## Mg₂Sn₂P₃As (space group C2, no. 5), (001) biaxial strain, ε∥ = +2.25%, ε⊥ = 0
HSE results
calculated band-gap energy: 1.62 eV

## MgCd₃Se₂S₂ (space group Cmm2, no. 35)
MACE-MPA-0 (machine-learned potential) results
V/N: 27.4 Å^3/atom

## SrCaWMoO₈ (space group I4̄, no. 82)
GGA-PBEsol results
V/N: 13.6 Å^3/atom

## F (space group C2/m, no. 12), at 3 GPa
HSE06+D3 results
calculated band-gap energy: 5.72 eV

## SrP₄ (space group P2₁/c, no. 14)
GGA-PBEsol results
incompressibility: 45 GPa

## CsKNaLuF6 (space group I-4)
GGA-PBEsol results
largest normal-mode wavenumber at the simulation cell's Brillouin-zone center: 481.2 cm^-1

## CdInGaSe2Te2 (space group C2), at 2 GPa
HISS results
calculated band-gap energy: 2.17 eV

## HfOsIrAl (space group F4̄3m, no. 216)
PET-OMAD-S+D3(BJ) (machine-learned potential) results
longitudinal wave speed cL in a polycrystal: 4.981 km/s
S-wave velocity of the polycrystalline material: 2.746 km/s
θD from elastic constants: 370.9 K

## CoPtSi₂ (space group Pmn2₁, no. 31)
SevenNet-l3i5 (machine-learned potential) results
Hill-averaged shear modulus GH: 43.90 GPa
Hill-averaged Young's modulus: 121.0 GPa
Voigt-Reuss-Hill Poisson ratio ν_VRH: 0.378
longitudinal wave speed cL in a polycrystal: 4.852 km/s
S-wave velocity of the polycrystalline material: 2.146 km/s
θD from elastic constants: 302.8 K

## Cu₂SiS₃ (space group Imm2, no. 44), -2.25% (010) biaxial strain
HSE results
calculated band-gap energy: 1.40 eV
measured: unstrained Cu2SiS3 (Cc): band gap = 2.56 eV (powder)

## MgNbCo₂ (space group P4/mmm, no. 123)
r²SCAN results
DOS near EF (about ±0.2 eV): 0.548 states/eV per atom
spin polarisation near the Fermi level: 27.63 %
max. atomic spin moment ms: 1.105 μ_B

## VIrCo (space group P6₃/mmc, no. 194), (0001) biaxial strain, ε∥ = +1.5%, ε⊥ = 0
r²SCAN results
remark: without LO-TO splitting
highest optical phonon frequency at Γ: 274 cm^-1

## Sc₂TiN₃ (space group P3̄m1, no. 164), with the lattice vectors of Sc₂HfN₃
GGA-PBEsol results
intrinsic resistivity at 300 K: 34.5 μΩ-cm

## InAlP2 (space group P3m1), -0.75% uniaxial strain along [0001]
WC results
calculated band-gap energy: 1.40 eV
measured: Al0.5In0.5P (alloy, F-43m): smallest direct gap = 2.69 eV (film, 5 K)

## SrMgCu2Ge2 (space group P-3m1)
PBEsol+D3 results
DOS near EF (about ±0.2 eV): 0.409 states/eV per atom

## Ag₂PbI₄ (space group C2/m, no. 12)
GFN1-xTB (tight binding) results
remark: doubtful: it relaxed to a cell whose proportions differ from the given one's by over 8%
S-wave velocity of the polycrystalline material: 1.131 km/s
θD from elastic constants: 114.2 K